Calculated properties

PdCoFe2 (space group #187); SevenNet-0 (machine-learned potential); bulk modulus: 183 GPa
HfTiBN (space group R3m), +1% biaxial strain in the (0001) plane; GGA-PBE; density of electronic states g(E) within roughly 0.2 eV on either side of the Fermi level: 0.226 states/eV per atom; mean Fermi velocity ⟨vF⟩: 4.170 10⁵ m/s; strain energy per atom: 3.020 meV per atom; average in-plane normal stress (+ tensile, − compressive): 4.138 GPa
ordered W0.5Mo0.5S2, isolated sheet; DFT-LDA; calculated band-gap energy: 1.85 eV
PbSiP2 (space group #160); PBE+D3(BJ); density: 4.859 g/cc; mean NN distance: 2.340 Å; length of lattice vector a: 3.731 Å; cell length c: 25.29 Å; first-shell ⟨d⟩ at the P site: 2.306 Å
ordered YSc0.5In0.5N2 (space group #139), (110) in-plane biaxial strain of +2%, no out-of-plane cell relaxation; PBE0; calculated direct band gap: 1.658 eV
In2Sc2YN5 (space group #44), (001) plane strained biaxially by -0.8%; GGA-PBEsol; average volume per atom: 12.2 Å3/atom
NbPbBaKO6 (space group #216); MACE-MPA-0 (machine-learned potential); average volume per atom: 15.0 Å3/atom
ordered Mg0.125Cd0.375Zn0.5O (space group #6), uniaxially strained by +1.5% along [001]; MACE-MPA-0 (machine-learned potential); strain energy per atom: 1.145 meV per atom; σ (uniaxial, tension positive): 1.792 GPa
AlGa2As3 (space group #156), at the lattice parameters of Ga2AlP3; HSE06@PBE; calculated direct band gap: 2.444 eV
PdV2O6 (space group R3); PBE+U; maximum site-projected spin moment: 1.140 μB
2H delafossite copper indium oxide, (0001) plane strained biaxially by +1.2%; r²SCAN+D3(BJ); average volume per atom: 13.8 Å3/atom; vs measured: unstrained CuInO2 (R-3m): volume = 13.60 Å³/atom (diffraction)
Hg3S2Te (space group #5), (100) plane strained biaxially by +3.6%; rVV10; average volume per atom: 29.1 Å3/atom
NiAs-type manganese arsenide; GGA-PBE; average volume per atom: 16.1 Å3/atom; vs measured: MnAs (Pnma): volume = 16.73 Å³/atom (diffraction)
GeSi3O8 (space group C2/m), +2.4% biaxial strain in the (001) plane; HSE06@PBE; calculated direct band gap: 5.304 eV
Cd2Zn2S3Se (space group R3m), +1.5% uniaxial strain along [0001]; GGA-PBEsol; average volume per atom: 22.8 Å3/atom
lead zirconate (PbZrO3) (space group #99), (001) plane strained biaxially by -2%; PET-MAD-S 1.6 (machine-learned potential); wavenumber of the lowest-lying optical phonon at the Brillouin zone centre (negative if imaginary): -40.92 cm-1
SnZrHf2O8 (space group #1), uniaxially strained by +0.8% along [001]; vdW-DF-C09 (remark: doubtful); mh* (harmonic average over directions): 2.518 m0
PdLi2S2 (space group #71); GGA-PBEsol; ΔEf: -0.89 eV atom⁻¹
NbTaSe5 (space group #107), pressure: 2 GPa; GGA-PBEsol; density of electronic states g(E) within roughly 0.2 eV on either side of the Fermi level: 0.495 states/eV per atom
TaSbSe5 (space group #6); DFT-LDA; average volume per atom: 30.2 Å3/atom
NiPd2PtSi4 (space group #6), pressure: 4.5 GPa; GGA-PBEsol; maximum distance from Pd to its first-shell neighbors: 2.820 Å; relative change in volume ΔV/V0: -2.347 %
HfBa2O4 (space group #139), pressure: 12 GPa; optB88-vdW (remark: without LO-TO splitting); top zone-centre optical mode: 632 cm-1
In4PSb3 (space group Pmm2), +1.2% uniaxial strain along [001]; MACE-MPA-0 (machine-learned potential); average volume per atom: 33.5 Å3/atom
LiCl (space group P63mc), -2.4% biaxial strain in the (0001) plane; GGA-PBEsol; average volume per atom: 19.6 Å3/atom; vs measured: unstrained LiCl (Fm-3m): volume = 17.00 Å³/atom (diffraction)